Q: What does PET-OMat-S+D3(BJ) (machine-learned potential) give for ordered BaZr0.5Ti0.5O3 (space group Fm-3m) (uniaxial strain ε = +1.5% along [110])?
A: The softest optical mode frequency at q = 0 (negative if unstable) is 57.73 cm-1.

Q: What does HSEsol give for PbLi4N2 (space group I4_1/amd) (remark: doubtful: the step to a band edge, which was taken from another method's bands, may not hold here)?
A: The calculated lowest direct band-gap energy E_dir is 0.692 eV.

Q: What does PBE+D3(BJ) give for Ge2CO2 (space group I-4m2) (biaxially strained by -2.4% in the (001) plane, cell otherwise fixed)?
A: The calculated bandgap energy is 1.6 eV.

Experimentally, TaYO4 (C2/c) has a band gap of 5.0 eV (transmittance).
Task: estimate the LDA result for M-TaYO4.
Answer: calculated bandgap energy 3.9 eV

When unstrained RuTi (B2, Pm-3m) is measured, the band gap is 0 eV (a metal, no gap).
Task: estimate the LDA result for B2 RuTi (+1.6% biaxial strain parallel to (110)).
Answer: calculated bandgap energy 0.0 eV

Q: What does PBEsol give for Hf2SnGeO8 (space group Cmmm) (+1% biaxial strain in the (001) plane)?
A: The harmonic average of the effective mass of holes over crystal directions is 1.764 m_0, the strain-induced change in total energy is 2.364 meV atom⁻¹ and the ⟨σ_∥⟩ (tension positive) is 3.564 GPa.

Task: estimate the RPBE result for Ba3SiSe (space group P3m1) (on the lattice of Sr3SiSe).
Answer: calculated lowest direct band-gap energy E_dir 0.460 eV

Q: What does PET-OMat-S (machine-learned potential) give for CoPt2NiAl4 (space group I4mm) (-1% biaxial strain in the (001) plane)?
A: The volume per atom is 13 Å3/atom.

Q: What does PBEsol give for Cd2ZnTe3 (space group Imm2) (-3% biaxial strain in the (010) plane) (remark: doubtful)?
A: The strain-induced change in total energy is 13.89 meV atom⁻¹.

Q: What does MACE-MPA-0 (machine-learned potential) give for Mo3HfN4 (space group P2/m)?
A: The volume per atom is 11 Å3/atom.

Q: What does HSE06@PBE give for ZnSiO3 (space group R32) (+2% biaxial strain in the (0001) plane)?
A: The calculated bandgap energy is 4.6 eV.

Task: estimate the PW91 result for ordered Cs0.25K0.75 (space group Fm-3m) (remark: without LO-TO splitting).
Answer: highest optical phonon frequency at Γ 63 cm-1

Q: What does SCAN give for Zr2CSi (space group Pmmn) (remark: doubtful: it includes the strain energy of another functional's geometry)?
A: The formation energy from the elements is -0.7 eV/atom.

Task: estimate the PBE result for a two-dimensional (2D) nanosheet of TaZrHfS6.
Answer: mean density of states in a window of roughly ±0.2 eV centred on E_F 0.329 states/eV per atom

Q: What does PBE give for PdNi3 (space group Pmmn) (ferromagnetic order)?
A: The mean density of states in a window of roughly ±0.2 eV centred on E_F is 2.027 states/eV per atom, the spin polarization near the Fermi level is -83.04 % and the largest local spin magnetic moment μ_spin is 0.789 Bohr magnetons.

Task: estimate the PBE result for Hf2SnNbO8 (space group Amm2).
Answer: calculated bandgap energy 0.0 eV